Calculated properties

Compound & Space group & System & Functional & Remark & Result & observed \\
\hline
Ca$_{2}$RhPt$_{3}$ & R$\bar{3}$m & +2.25% shear strain between [1-100] and [0001] & PET-OMat-S (machine-learned potential) & - & lowest ω$_{opt}$(Γ) (< 0 if imaginary) 77.73 cm⁻¹ & - \\
MgV$_{2}$Ga$_{4}$ & I4/mmm & - & r2SCAN-L & - & volume per atom 15.5 Å3/atom & - \\
K$_{6}$O$_{2}$S & P$\bar{3}$1m & at 3 GPa & LDA & - & lowest ω$_{opt}$(Γ) (< 0 if imaginary) -60.13 cm⁻¹ & - \\
Rb4SSe & P4/mmm & -0.5% biaxial strain in the (001) plane & WC & - & calculated E$_{gap}$ 1.96 eV & - \\
CuGaCl$_{4}$ & I$\bar{4}$ & +2% biaxial strain in the (001) plane & GGA-PBEsol & - & lowest ω$_{opt}$(Γ) (< 0 if imaginary) 50.15 cm⁻¹; mean high-frequency relative permittivity 3.326; n$_{avg}$ (long-wavelength limit, mean over directions) 1.824; linear birefringence (e-ray index minus o-ray index) 0.071 & - \\
zinc-blende gallium nitride & - & +3% uniaxial strain along [111] & Tersoff (force field) & - & volume per atom 11.6 Å3/atom & unstrained GaN (P63mc): volume 11.52 Å³/atom (diffraction) \\
Ge$_{2}$NiF$_{6}$ & P$\bar{3}$ & - & r2SCAN+rVV10 & doubtful & volume per atom 13.5 Å3/atom & - \\
YLu$_{3}$O$_{8}$ & Cm & - & HSE & - & heat of formation -3.05 eV/atom & - \\